Computed values

Compound & Symmetry & System & Method & Remark & Result & experimental value \\
\hline
Y$_{2}$Fe$_{3}$Al & R-3m & - & r²SCAN & - & volume 17 Å3/atom & - \\
Cs$_{8}$NiAu$_{8}$I$_{15}$Br$_{8}$ & P1 & - & r2SCAN+rVV10 & the magnetic order is undecided & site magnetic moment (max.) 1.35 μB; net magnetization 0.01 T; Fermi-level spin polarization magnitude 53 %; energy by which FM order is favored over the best competing order -4 meV per magnetic atom & - \\
Sr$_{3}$B$_{6}$O$_{11}$F$_{2}$ & P2$_{1}$ & (10-3) face & r²SCAN & - & ionization energy 5.3 eV & - \\
CaCoTi(PO4)3 & R3c & - & r²SCAN & - & mass per unit volume 3.14 g cm⁻³; energy relative to the most stable decomposition products 25 meV/atom; cohesive energy (E$_{coh}$) 5.67 eV per atom & - \\
UPt$_{2}$Si & Cmcm & hydrogen in an interstitial position & r²SCAN & - & binding energy E$_{b}$ of one inserted H atom -0.05 eV; lattice volume expansion due to a single hydrogen interstitial 6.0 Å^3; change in total magnetic moment of the cell on adding one H atom 0.00 μB & - \\
LiSc$_{3}$Te$_{4}$ & I4/mmm & - & r2SCAN+rVV10 & - & volume 25 Å3/atom & - \\
T2-MgAl$_{2}$C$_{2}$ & - & - & HSEsol & - & volume 11 Å3/atom & volume = 11.49 Å³/atom (298 K, diffraction) \\
Sc$_{4}$AlN$_{3}$ & P6$_{3}$/mmc & - & r²SCAN & - & magnetization M 0.0 Bohr magnetons per atom & - \\